First-principles data

With r²SCAN+rVV10, we obtain for WNbSeTe3 (P3m1, No. 156) (shear strain of +1.5% between the [1-100] and [11-20] directions) a ⟨d_NN⟩ of 2.713 angstrom, a shortest W–X distance (X in the first shell) of 2.583 angstrom and a longest W bond length in the first coordination shell of 2.732 angstrom.
Calculations on YSc2S3 (P-3m1, No. 164) (under uniaxial strain of -3% in the [11-20] direction) with r2SCAN meta-GGA yield a density of electronic states g(E) within roughly 0.2 eV on either side of the Fermi level of 0.461 states/eV per atom, an elastic strain energy of 5.933 meV/atom and a stress along the uniaxial loading direction (positive for tension) of -3.312 GPa.
Measurements on unstrained TiAu (orthorhombic Pmma) find an ordered moment of 0.15 μB (for Ti, neutron diffraction). With DFT (PBEsol), we obtain for B19 TiAu martensite (under uniaxial strain of -1.5% in the [010] direction) a density of electronic states g(E) within roughly 0.2 eV on either side of the Fermi level of 0.975 states/eV per atom, a mean carrier speed at the Fermi energy of 3.224 10⁵ m/s, a DOS spin polarization near E_F of 7.09 %, a maximum local spin moment of 0.383 μB, an elastic strain energy of 0.902 meV/atom and a stress along the uniaxial loading direction (positive for tension) of -0.946 GPa.
With HSE06 hybrid DFT, we obtain for K3Ba6Bi2SbO3 (C2/m, No. 12) a calculated smallest valence-to-conduction band gap at the same k-point of 0.744 eV and a direction-averaged hole mass m_h (harmonic mean) of 0.199 m_e.
With r2SCAN meta-GGA, we obtain for U2RuGa8 (P4/mmm) (+1.6% uniaxial strain along [001]) (remark: not the ground state; doubtful) a maximum local spin moment of 2.305 μB, an elastic strain energy of 1.911 meV/atom and a stress along the uniaxial loading direction (positive for tension) of 2.175 GPa.
With PET-OMAD-S (machine-learned potential), we obtain for La2Au3AlSn4 (P-4m2, No. 115) a mean atomic volume of 23.8 Å³/atom.
With r2SCAN meta-GGA, we obtain for NaSeO4 (P-1) an electron effective mass m* of 1.04 m_e.
With PET-OMat-S (machine-learned potential), we obtain for V3W3RhGa (R3, No. 146) (remark: without LO-TO splitting) a highest phonon wavenumber at q = 0 (without LO–TO splitting) of 307 1/cm.
Calculations on Na2FeC5N6H4O3 (Pnnm, No. 58) (-2% equibiaxial strain in (001)) with MS1 (remark: doubtful) yield a direction-averaged hole mass m_h (harmonic mean) of 5.472 m_e.
When MgSnO3 (phase not stated) is measured, the optical gap is 3.38 eV (film, direct allowed, spray-deposited from 1:1 Mg:Sn solution, annealed at 500 C, Tauc plot). Calculations on magnesium metastannate (P4/mbm, No. 127) with HSE06 hybrid DFT yield a calculated band gap E_g of 3.21 eV.
With MACE-MPA-0 (machine-learned potential), we obtain for Ni9SbSn2 (P4/mmm, No. 123) a min. optical phonon freq. at Γ (imag. as negative) of 83.96 1/cm.
Calculations on In2Ga2N3As (R3m, No. 160) with vdW-DF-C09 yield a formation enthalpy of -0.23 eV/atom.